1. HfTiPt₉In (#139), under 8 GPa pressure: SevenNet-0 (machine-learned potential) atomic volume 16 Å3/atom
2. Hf₂ZrSe₄Te₂ (#164): rev-vdW-DF2 atomic volume 27 Å3/atom
3. Y₃Lu₃Ta₂O₁₄ (#5): PBEsol atomic volume 13 Å3/atom
4. P2Se3 (P-3m1): r2SCAN+D3(BJ) atomic volume 21 Å3/atom
5. Ge₃Se₂S (#38), +0.8% equibiaxial strain in (001): rev-vdW-DF2 atomic volume 23 Å3/atom
6. TaAs₂ (#12), ε_[010] = +1.5%, uniaxial: PET-OMAD-S (machine-learned potential) atomic volume 18 Å3/atom
7. TaSb₂BiO₁₀ (#8), under 8 GPa pressure: SevenNet-0 (machine-learned potential) atomic volume 13 Å3/atom
8. TaNb₂Co₂Al₇ (#8), ε_[010] = -0.75%, uniaxial: r2SCAN atomic volume 15 Å3/atom
9. ScNiO₃ (#62), magnetic ordering: ferromagnetic: r2SCAN atomic volume 10 Å3/atom
10. Co₃Pd₄Ni (#25): EAM (force field) atomic volume 13 Å3/atom
11. InAu2Sb (P4/mmm): PET-OMAD-S (machine-learned potential) atomic volume 23 Å3/atom
12. Fe₃CoNi₄ (#123): PBEsol atomic volume 11 Å3/atom
13. Cu5Si (C2/m): vdW-DF2 atomic volume 13 Å3/atom
14. In4AsSb3 (Pc): MACE-MPA-0 (machine-learned potential) atomic volume 34 Å3/atom
15. SbBr₃ (#162): rVV10 atomic volume 34 Å3/atom [expt.: SbBr3 (P212121): volume 34.39 Å³/atom (diffraction)]
16. VMoO₅ (#85): MACE-MPA-0 (machine-learned potential) (remark: doubtful) atomic volume 15 Å3/atom [expt.: volume 13.30 Å³/atom (diffraction)]
17. chalcopyrite ZnGeAs₂, ε_[100] = +1.6%, uniaxial: r2SCAN atomic volume 23 Å3/atom [expt.: unstrained ZnGeAs2 (I-42d): volume 22.40 Å³/atom (diffraction)]
18. HfRh₅ (#65), under 2 GPa pressure: PET-OMAD-S (machine-learned potential) atomic volume 14 Å3/atom
19. TaNbAu₆Zn₄ (#123): PBEsol atomic volume 16 Å3/atom
20. TiVRh (#13), under 10 GPa pressure: PBEsol atomic volume 13 Å3/atom
21. Ca4Ni4Al (C2/m): PBEsol atomic volume 20 Å3/atom
22. Ni₅Cu₃In₄ (#156), under 12 GPa pressure: r2SCAN atomic volume 13 Å3/atom
23. Pd₉NiAg₂ (#123), -1% equibiaxial strain in (001): MACE-MPA-0 (machine-learned potential) atomic volume 15 Å3/atom
24. ordered Zr₃Ga₀.₅Al₀.₅ (#187): PBEsol atomic volume 20 Å3/atom
25. ScCrW₄ (#8), under 3 GPa pressure: r2SCAN atomic volume 16 Å3/atom
26. FePtAl₂ (#123): HSE12s atomic volume 13 Å3/atom
27. SrCa₅Te₆ (#12): PBEsol atomic volume 32 Å3/atom
28. NaRhBr₆ (#148): PBEsol atomic volume 26 Å3/atom
29. C24H16 (P21), at 4 GPa: r2SCAN+D3(BJ) atomic volume 8 Å3/atom [expt.: C24H16 (P21) at ambient pressure: volume 9.31 Å³/atom (293 K, diffraction)]
30. U₂OsC₂ (#139), +1.2% equibiaxial strain in (001): PBEsol atomic volume 15 Å3/atom
31. CoNi₂Cu₃Al₆ (#6), +4.5% equibiaxial strain in (001): PBEsol atomic volume 13 Å3/atom
32. L12 Pt₃Ag: r2SCAN atomic volume 16 Å3/atom [expt.: volume 14.83 Å³/atom (diffraction)]